First-principles data

compound, symmetry, case, theory, remark, result, observed
InZrAg, P63/mmc, -, PBEsol, -, density of states within about 0.2 eV of the Fermi energy 0.728 states/eV per atom; G_VRH 56.65 GPa; Hill Young's modulus E_H 145.2 GPa; elastic stiffness coefficient c11 207.3 GPa; elastic stiffness coefficient c12 84.72 GPa; elastic stiffness coefficient c13 65.38 GPa, -
Au3Mo2Mg, P4/mmm, -, PBEsol, -, density of states within about 0.2 eV of the Fermi energy 0.629 states/eV per atom; G_VRH 63.80 GPa; Hill Young's modulus E_H 171.3 GPa; elastic stiffness coefficient c11 260.3 GPa; elastic stiffness coefficient c12 123.4 GPa; elastic stiffness coefficient c13 155.9 GPa, -
IrCoHf2La, Cmcm, -, PBEsol, -, "density of states within about 0.2 eV of the Fermi energy 0.799 states/eV per atom; G_VRH 34.53 GPa; Hill Young's modulus E_H 94.99 GPa; Hill-averaged Poisson ratio 0.376; speed of sound (longitudinal, polycrystalline) 3.785 km/s; transverse sound velocity v_t of the polycrystalline aggregate 1.690 km/s", -
Li2Ni3Ti, P4/mmm, in the TiNi3Zn2 lattice, LDA, -, density of states within about 0.2 eV of the Fermi energy 0.737 states/eV per atom, -
NiPdB2, Pmn21, -, HSE06, -, density of states within about 0.2 eV of the Fermi energy 0.267 states/eV per atom, -
Ni5Co, Cmmm, -, PBEsol, -, density of states within about 0.2 eV of the Fermi energy 1.355 states/eV per atom; spin polarisation in the vicinity of the Fermi level -76.69 %; G_VRH 115.0 GPa; Hill Young's modulus E_H 296.0 GPa; largest atomic spin magnetic moment 1.753 Bohr magnetons; Hill-averaged Poisson ratio 0.287, -
Y4AsP2Se, P2/m, -, BEEF-vdW, -, density of states within about 0.2 eV of the Fermi energy 0.227 states/eV per atom, -
CuAu2SbS4, I-42m, in the Ag2CuSbS4 lattice, PBEsol, -, density of states within about 0.2 eV of the Fermi energy 0.441 states/eV per atom, -
Al3CuTi2, R-3m, biaxially strained by +2.25% in the (11-20) plane, HSE06, -, density of states within about 0.2 eV of the Fermi energy 0.246 states/eV per atom; spin polarisation in the vicinity of the Fermi level -61.69 %; largest atomic spin magnetic moment 0.880 Bohr magnetons; total energy per atom referenced to zero strain 12.86 meV/atom; average in-plane stress (σ_xx + σ_yy)/2 (tensile > 0) 5.774 GPa, -
BaCuSn3, I4mm, +0.5% biaxial strain in the (100) plane, PBEsol, -, density of states within about 0.2 eV of the Fermi energy 0.269 states/eV per atom; total energy per atom referenced to zero strain 0.341 meV/atom; average in-plane stress (σ_xx + σ_yy)/2 (tensile > 0) 0.389 GPa, -
ScCuSi, P63/mmc, +0.8% biaxial strain in the (0001) plane, r²SCAN, -, density of states within about 0.2 eV of the Fermi energy 0.392 states/eV per atom; total energy per atom referenced to zero strain 1.416 meV/atom; average in-plane stress (σ_xx + σ_yy)/2 (tensile > 0) 1.917 GPa, -
NbRh2Al, Fm-3m, -, r²SCAN, -, density of states within about 0.2 eV of the Fermi energy 1.213 states/eV per atom; average Fermi velocity 2.189 10⁵ m/s, -
InAg, Amm2, -, PBEsol+D3(BJ), doubtful, density of states within about 0.2 eV of the Fermi energy 0.377 states/eV per atom, -
NbTa2GeSi5, C2, -, HSE06, -, density of states within about 0.2 eV of the Fermi energy 0.290 states/eV per atom, -
Ni3AgN, Pm-3m, -1.5% biaxial strain in the (001) plane, PBEsol, -, density of states within about 0.2 eV of the Fermi energy 1.021 states/eV per atom; largest atomic spin magnetic moment 0.000 Bohr magnetons; total energy per atom referenced to zero strain 5.859 meV/atom; average in-plane stress (σ_xx + σ_yy)/2 (tensile > 0) -6.109 GPa, -
CaHfPt2, P4/mmm, on the lattice of CaHfNi2, PBEsol, -, density of states within about 0.2 eV of the Fermi energy 0.488 states/eV per atom; average Fermi velocity 6.475 10⁵ m/s; isotropically averaged Drude plasma energy 6.047 eV; ab-plane unscreened plasma frequency 6.152 eV; Drude plasma energy ħω_p along the c axis 5.832 eV; orientation-averaged ρλ product 10.09 10⁻¹⁶ Ω m², -
Al7Cu, P4/mmm, in the AgAl7 lattice, r2SCAN+SOC, doubtful, density of states within about 0.2 eV of the Fermi energy 0.346 states/eV per atom, -
AuPtRhHf, Pmmm, -, optB86b-vdW, -, density of states within about 0.2 eV of the Fermi energy 0.100 states/eV per atom, -
Sc4In2AsTe, Cmmm, -, WC, -, density of states within about 0.2 eV of the Fermi energy 0.690 states/eV per atom, -
ZnCr6Si, P4/mmm, -, PBEsol, doubtful, density of states within about 0.2 eV of the Fermi energy 0.883 states/eV per atom; spin polarisation in the vicinity of the Fermi level -22.27 %; G_VRH 78.24 GPa; Hill Young's modulus E_H 198.3 GPa; elastic stiffness coefficient c11 262.3 GPa; elastic stiffness coefficient c12 44.96 GPa, -
Pt5Cu, P4/mmm, on the lattice of Au5Cu, r2SCAN+SOC, -, density of states within about 0.2 eV of the Fermi energy 1.417 states/eV per atom, -
MoCs2Cl4Br2, I4/mmm, -, PBEsol, -, density of states within about 0.2 eV of the Fermi energy 0.704 states/eV per atom; spin polarisation in the vicinity of the Fermi level 100 %; G_VRH 5.79 GPa; Hill Young's modulus E_H 14.90 GPa; elastic stiffness coefficient c11 21.96 GPa; elastic stiffness coefficient c12 6.04 GPa, -
ZnMoTi2, Fm-3m, -, HSE06, -, density of states within about 0.2 eV of the Fermi energy 0.725 states/eV per atom; average Fermi velocity 3.914 10⁵ m/s, -
Ni3Co, R-3m, "+2.4% (0001) biaxial strain, out-of-plane dimension fixed", r²SCAN, -, density of states within about 0.2 eV of the Fermi energy 1.149 states/eV per atom; average Fermi velocity 3.238 10⁵ m/s; spin polarisation in the vicinity of the Fermi level -75.35 %; largest atomic spin magnetic moment 1.986 Bohr magnetons; total energy per atom referenced to zero strain 19.90 meV/atom; average in-plane stress (σ_xx + σ_yy)/2 (tensile > 0) 11.44 GPa, "unstrained Ni3Co (alloy, Fm-3m): ordered moment 1.9 μB (for Co, neutron diffuse scattering)"